* HfMoTi2Si4 (Pm): AM05 volume 14.8 Å³ per atom
* InScO3 (No. 155): r2SCAN (remark: without LO-TO splitting) top zone-centre optical mode 627 cm-1
* TiVSi (P4/nmm): HSE06 lowest zone-center optical phonon frequency (negative if imaginary) 171.7 cm-1
* NiCu2Zn (No. 225): optB88-vdW volume 11.9 Å³ per atom; vs experiment: NiCu2Zn (P4/mmm): volume = 12.01 Å³/atom (diffraction)
* Mg3TiAg4 (No. 123): MACE-MPA-0 (machine-learned potential) heat of formation -0.13 eV atom⁻¹
* CuAlGaS3Br (Cm): PET-MAD-S 1.6 (machine-learned potential) volume 21.5 Å³ per atom
* Ba4Zr3PbO12 (Im-3m), +1.6% uniaxial strain along [111]: r2SCAN+rVV10 calculated electronic band gap 2.81 eV
* La2SnN (No. 166): LDA heat of formation -1.14 eV atom⁻¹